Simulation summary

| compound | space group | case | experimental value | method | V/N [Å3/atom] |
|---|---|---|---|---|---|
| monoclinic HfMo₃N₄ | C2/m | - | - | r2SCAN meta-GGA | 10.5 |
| orthorhombic SiO₂ | P2₁2₁2₁ | biaxially strained by +2% in the (010) plane | unstrained SiO2 (P3121): volume = 12.58 Å³/atom (diffraction) | BKS (force field) | 13.7 |